How well do first-principles methods describe GdMn2O5 (Pbam)?

Volume. Calculations give 11.09 Å³/atom with DFT-r2SCAN and 11.2 Å³/atom with r2SCAN+U. In the lab it is 11.14 Å³/atom (diffraction).

Density. Calculations give 6.43 g/cm³ with r2SCAN+U and 6.49 g/cm³ with DFT-r2SCAN. Experiment gives 6.46 g/cm³ (X-ray).